| formula | space group | system | functional | remark | result | observed |
|---|---|---|---|---|---|---|
| MgTaCu$_4$ | F$\bar{4}$3m | - | optB88-vdW | - | D(E) averaged from about 0.2 eV below to about 0.2 eV above E$_F$ 0.737 states/eV per atom | - |
| KSiO2H | Cmcm | on the lattice of KCO2H | r2SCAN | - | mean distance to the closest neighbouring atom 1.732 angstrom; Si-site bond length averaged over the 3 nearest neighbours 1.512 angstrom | - |
| BaNdMn$_2$O$_5$ | P4/mmm | - | r2SCAN | - | average volume per atom 13.5 Å³/atom | - |
| Na9NTe3 | Pm-3m | - | WC | doubtful: it includes the strain energy of another functional's geometry | heat of formation -0.56 eV/atom | - |
| CrFePt6 | P4/mmm | -0.8% biaxial strain in the (110) plane | r2SCAN | - | average volume per atom 14.7 Å³/atom | - |
| tin dioxide | I4/m | - | WC | - | calculated E$_g$ 1.78 eV | SnO2 (P42/mnm): band gap = 3.47 eV (298 K) |
| ordered In$_{0.5}$Al$_{0.5}$Te | I4/mcm | - | PET-OMAD-S (machine-learned potential) | without LO-TO splitting | highest Γ-point phonon frequency 325 cm^-1 | - |
| 1T-titanium diselenide | P$\bar{3}$m1 | uniaxial ε_[1$\bar{1}$00] = +1.5%, ε$_⊥$ = 0 | LDA | - | calculated E$_g$ 0.00 eV | unstrained TiSe2 (1T, normal state (1x1x1), P-3m1): band gap = 0.08 eV (300 K, ARPES) |
| HgGaSbS | R3m | - | PBEsol+D3(BJ) | - | heat of formation -0.33 eV/atom | - |
| potassium hexafluoroiodate | R$\bar{3}$m | - | r2SCAN | - | heat of formation -2.02 eV/atom | - |
| FeCo$_3$Pt | P2$_1$/m | ε$_{biax}$ = -1.5% in the (001) plane | HSE06 | - | calculated E$_g$ 0.00 eV | - |
| CaBiO$_2$Br | C2/m | - | MACE-MPA-0 (machine-learned potential) | without LO-TO splitting | highest Γ-point phonon frequency 537 cm^-1 | - |
| Sr8Ir4CoCu3 | R3m | - | LDA | - | D(E) averaged from about 0.4 eV below to about 0.4 eV above E$_F$ 0.696 states/eV per atom; spin polarisation of the electronic states near the Fermi level -16.72 %; highest spin magnetic moment among all atomic sites 0.888 Bohr magnetons | - |
| Fe$_2$Co$_4$AlZn | P4/nmm | - | SevenNet-l3i5 (machine-learned potential) | without LO-TO splitting | highest Γ-point phonon frequency 320 cm^-1 | - |
| carbon dioxide phase I | - | pressure: 4 GPa | r2SCAN+D4 | doubtful | direction-averaged hole mass m$_h$ (harmonic mean) 3.250 mₑ | - |
| Mo2CrNiN | P4/mmm | - | LDA | doubtful: it includes the strain energy of another functional's geometry | heat of formation -0.30 eV/atom | - |
| AgZnNbO$_4$ | C2 | I$\bar{4}$ ordering | HSE06 | - | calculated E$_g$ 3.63 eV | - |
| defect chalcopyrite manganese gallium selenide | - | uniaxially strained by -0.5% along [001] | LDA | - | net magnetization 0.71 Bohr magnetons per atom | - |
| Sr2AlNbO6 | Fm-3m | +3% biaxial strain in the (001) plane, other dimensions held | PBEsol | doubtful | direction-averaged hole mass m$_h$ (harmonic mean) 1.197 mₑ | - |
| C$_4$H$_6$Cl$_{10}$Ge$_4$ | P$\bar{1}$ | keeping the C$_4$H$_6$Cl$_{10}$Si$_4$ lattice | GW (G0W0 from PBE) | - | calculated E$_g$ (direct) 6.516 eV | - |
| Ni$_4$CoAl$_5$ | P4/mmm | keeping the Ni$_4$AgAl$_5$ lattice | HSE06 | - | D(E) averaged from about 0.2 eV below to about 0.2 eV above E$_F$ 0.249 states/eV per atom | - |
| PuIr$_3$B$_2$ | P6/mmm | +2.4% (0001) biaxial strain, out-of-plane dimension fixed | MGGAC | - | D(E) averaged from about 0.2 eV below to about 0.2 eV above E$_F$ 0.311 states/eV per atom; spin polarisation of the electronic states near the Fermi level 58.34 %; highest spin magnetic moment among all atomic sites 5.308 Bohr magnetons | - |
| Nb$_2$W$_4$C$_3$N$_3$ | P3m1 | - | PET-OMat-S (machine-learned potential) | without LO-TO splitting | highest Γ-point phonon frequency 715 cm^-1 | - |
| AuSn | P6/mmm | - | r2SCAN | - | average volume per atom 24.3 Å³/atom | AuSn (P63/mmc): volume = 22.35 Å³/atom (diffraction) |
| Sc$_5$RuAu$_4$ | P4/mmm | - | AM05 | doubtful: it includes the strain energy of another functional's geometry | heat of formation -0.79 eV/atom | - |
| ordered Cd$_{0.75}$Zn$_{0.25}$Te | C2/m | - | PET-OMAD-S (machine-learned potential) | - | average volume per atom 25.9 Å³/atom | - |
| AgCu2SbSe4 | I-42m | - | PBEsol+D3(BJ) | - | D(E) averaged from about 0.2 eV below to about 0.2 eV above E$_F$ 0.163 states/eV per atom | - |
| FeCo$_2$Sn | P4/mmm | ε$_{biax}$ = -1.6% in the (001) plane | LDA | - | net magnetization 1.22 Bohr magnetons per atom | FeCo2Sn (Fm-3m): saturation moment per atom = 1.295 μB (film, 5 K, magnetometry) |
| In$_2$Ga$_5$P$_5$Sb$_2$ | R3m | - | r2SCAN | - | average volume per atom 24.2 Å³/atom | - |
| BiHf$_5$N$_4$ | C2/m | - | PBEsol | - | D(E) averaged from about 0.2 eV below to about 0.2 eV above E$_F$ 0.466 states/eV per atom | - |
| Ga4GeSb2Se | I-42m | - | r2SCAN | - | unit-cell parameter a 5.948 angstrom; unit-cell parameter c 11.91 angstrom; volumetric mass density 5.313 g cm⁻³; mean distance to the closest neighbouring atom 2.517 angstrom | - |
| hexagonal mercury(II) oxide | - | +1.5% (10$\bar{1}$0) biaxial strain, out-of-plane dimension fixed | r2SCAN+D3(BJ) | - | m$_e$* 1.93 mₑ | - |